fcc Cu(001) surface (8.9 Å film) was studied in r²SCAN+rVV10, where its vacuum work function equals 4.56 eV. When it is measured, the work function is 4.59 eV (fcc, single crystal, (001) face).
CaKCO₃F(112̄0) surface (P6̄m2, No. 187) (7.7 Å film) was studied in HSE06@PBE, where its ionization potential equals 7.08 eV.
Within PBEsol, Ge₃Sn₂SiN₈ (R3̄m, No. 166) is found to have an E_form of -0.21 eV atom⁻¹.
Ti4CrWN6 (C2/m) was studied in TPSS, where its electronic density of states near the Fermi level (within about 0.4 eV) equals 0.435 states/eV per atom, its DOS spin polarization near EF equals -5.39 % and its highest spin magnetic moment among all atomic sites equals 2.135 μ_B.
Within PBEsol+D3(BJ), Hg4Te3S (P-43m) is found to have a frequency of the highest optical mode at Γ in the computed cell of 234.3 1/cm and a ΔH_mix relative to HgTe (F4̄3m) and HgS (F4̄3m) of 21.24 meV per atom.
β-Sn-type InSb(100) surface (11.9 Å film) was studied in r2SCAN, where its γ_surf equals 0.39 J/m2.
A neutral Pd-on-Sc antisite in half-Heusler PdScSb (24-atom cell, from the pure elements) was studied in PBEsol (remark: doubtful), where its defect formation enthalpy ΔHf equals 3.49 eV.
A neutral Ga-on-Hf antisite in Ga₃Ti₂Hf₃ (P6₃/mcm, No. 193) (32-atom cell, from the pure elements) was studied in r2SCAN (remark: doubtful: it includes the strain energy of another functional's geometry), where its defect formation enthalpy ΔHf equals 1.35 eV.
Within PBEsol, BeLiBO₃(010) surface (P1̄, No. 2) (7.9 Å film) is found to have a CBM depth below vacuum of 1.57 eV.
Within PBE+D3(BJ), P replacing Se in PtSSe (P2₁/m, No. 11) (12.5% P) (remark: doubtful: the average over energy may be far from the value at the Fermi level itself, and can even change the other way) is found to have an electronic density of states near the Fermi level (within about 0.4 eV) of 0.192 states/eV per atom.
Zn₅S₄Te (I4̄m2, No. 119) was studied in PET-OMat-S (machine-learned potential) (remark: without LO-TO splitting), where its top zone-centre optical mode equals 307 1/cm.
A (010)-oriented film of TiSi (about 8 Å thick, with Hf for the outermost Ti) was studied in AM05, where its calculated bandgap energy equals 0.00 eV.
Ni₂B (I4/mcm, No. 140) was studied in PBEsol, where its electronic density of states near the Fermi level (within about 0.4 eV) equals 0.614 states/eV per atom.
Within PBEsol, B2 CsCl is found to have an E_form of -2.01 eV atom⁻¹. In experiments on it, the formation enthalpy is -433 kJ/mol (CsCl type, 298 K).
A neutral O vacancy in HfZrO4 (I41/a) (24-atom cell) was studied in PBEsol, where its calculated largest energy gap near the Fermi level equals 2.557 eV and its calculated energy gap between occupied and unoccupied states equals 0.957 eV.
The (100) surface of PaSb2 (P4/nmm) (8.6 Å film) was studied in r2SCAN, where its γ_surf equals 0.98 J/m2.
In₃AlSc₂Y₂N₈ (P2, No. 3) was studied in PBE, where its mean Sc–neighbor distance (6 nearest neighbors) equals 2.287 Å and its mean Al–neighbor distance (6 nearest neighbors) equals 2.217 Å.
SnPbSe₂(100) surface (P4/nmm, No. 129) (8.7 Å film) was studied in r2SCAN (remark: doubtful: it includes the strain energy of another functional's geometry), where its γ_surf equals 0.24 J/m2.
Within PBE, FeMnSe₂(112̄0) surface (P3̄m1, No. 164) (7.6 Å film) is found to have an electronic density of states near the Fermi level (within about 0.2 eV) of 0.951 states/eV per atom, a DOS spin polarization near EF of -0.62 % and a highest spin magnetic moment among all atomic sites of 3.760 μ_B.
AlGaO3 (Pm) was studied in rSCAN (remark: doubtful: it includes the strain energy of another functional's geometry), where its E_form equals -2.58 eV atom⁻¹.
Within HSE06@PBE, a 2D sheet of alpha-MgCl₂ (3 layers) is found to have a CBM depth below vacuum of 1.90 eV.
A neutral Mo-site vacancy (site 1 of 2) in beta′-MoO₃ (32-atom cell) was studied in AM05, where its calculated largest energy gap near the Fermi level equals 0.744 eV and its calculated energy gap between occupied and unoccupied states equals 0.744 eV. In experiments on undoped MoO3 (orthorhombic layered, Pnma), the band gap is 3.0 eV.
Within PBE, the (10-11) surface of ilmenite-type LiNbO3 (R-3) (13.0 Å film) is found to have a CBM depth below vacuum of 3.70 eV. When LiNbO3 (R3c) is measured, the electron affinity is 1.5 eV.
AlGaIn₃P₅ (Imm2, No. 44) was studied in PBEsol, where its E_form equals -0.30 eV atom⁻¹.
Within r2SCAN, TaGaSr₂O₆(100) surface (I4/m, No. 87) (8.3 Å film) is found to have a calculated min. direct gap of 3.554 eV.
Within PBE+D3(BJ), PbSiGe₂(112̄0) surface (R3m, No. 160) (4.2 Å film) is found to have an ionization potential of 4.60 eV.
Within PBE+D3(BJ), a neutral Se-site vacancy in GaInSSe (P6̄m2, No. 187) (32-atom cell, from the pure elements) is found to have a defect formation enthalpy ΔHf of 1.74 eV.
Th (Fm-3m) was studied in r2SCAN, where its volume per atom equals 32.0 Å3/atom. Experimentally, it has a volume of 32.86 Å³/atom (diffraction).
δ′-Al₃Li(111) surface (11.6 Å film) was studied in r2SCAN, where its electronic density of states near the Fermi level (within about 0.2 eV) equals 0.387 states/eV per atom.
Within r2SCAN, α-Ta(110) surface (7.0 Å film) is found to have a calculated bandgap energy of 0.00 eV. When bulk Ta (Im-3m) is measured, the band gap is 0 eV (a metal, no gap).
Within PBEsol, a neutral Ga-site vacancy (site 1 of 3) in Ga₃In₂PAs₄ (Cm, No. 8) (30-atom cell) (remark: doubtful: the moment doesn't fit the electron count, so bands are partly filled on this k-mesh) is found to have a total magnetization of the cell of 0.671 μ_B and a highest spin magnetic moment among all atomic sites of 0.076 μ_B.
Ga₂InAs₂Sb (P3m1, No. 156) was studied in SCAN, where its electronic density of states near the Fermi level (within about 0.4 eV) equals 0.030 states/eV per atom.